DFT results

Ge, 2D slab by PBE => mean in-plane Young's modulus of the sheet 48.06 N/m
D019 WCo3 by PBEsol => volume 11 Å³ per atom; vs experimental value: volume = 11.69 Å³/atom (diffraction)